Simulation summary

PET-MAD-S 1.6 (machine-learned potential) run on brannerite-type zinc metavanadate in C2/m, #12, +1.5% (010) biaxial strain finished: volume = 11.2 Å³/atom; vs experiment: unstrained ZnV2O6 (C2): volume = 11.07 Å³/atom (diffraction)
BEEF-vdW run on cubic FeCo2Zn in Fm-3m, #225 finished: volume = 11.7 Å³/atom
hybrid DFT (HSE06) run on rhombohedral Y3Lu3Zn2N2 in R-3m, #166 finished: volume = 20.9 Å³/atom
HSEsol run on Mg2Ni10As3P in C2 finished: volume = 12.5 Å³/atom
MACE-MPA-0 (machine-learned potential) run on triclinic ZnCuMo2O8 in P-1, #2 finished: volume = 12.4 Å³/atom
DFT-PBEsol run on monoclinic PdCoNiAuIn6 in Pm, #6, -1.5% (001) biaxial strain finished: volume = 18.7 Å³/atom
SCAN+rVV10 run on tetragonal Ag4Mg5Ga in P4/mmm, #123 (remark: doubtful: it relaxed to a cell whose proportions differ from the given one's by over 8%) finished: volume = 17.5 Å³/atom
DFT (r2SCAN) run on rutile-type tungsten dioxide finished: volume = 11.1 Å³/atom; vs experiment: WO2 (P21/c): volume = 11.09 Å³/atom (diffraction)
rev-vdW-DF2 run on tetragonal AsH4Br in P4/nmm, #129 finished: volume = 13.7 Å³/atom
GAM run on tetragonal MgMnRu4Ga2 in P4/mmm, #123, at p = 7.5 GPa (remark: doubtful) finished: volume = 13.6 Å³/atom
SevenNet-0 (machine-learned potential) run on tetragonal AgCuZnGeTe4 in I-4, #82 finished: volume = 29.7 Å³/atom
DFT (r2SCAN) run on tetragonal SrCaMgSi7 in P-4m2, #115 finished: volume = 19.9 Å³/atom
mBEEF run on IrSiP in Pmn21, +0.75% biaxial strain in the (010) plane finished: volume = 14.9 Å³/atom
PET-OMAD-S+D3(BJ) (machine-learned potential) run on rhombohedral SnSc6Te10 in R-3m, #166, +3% (0001) biaxial strain finished: volume = 28.1 Å³/atom
DFT (LDA) run on SnGe2STe2 in P-3m1, at 2 GPa finished: volume = 24.2 Å³/atom
DFT-PBEsol run on orthorhombic Sc3BiSe2 in Immm, #71 finished: volume = 21.9 Å³/atom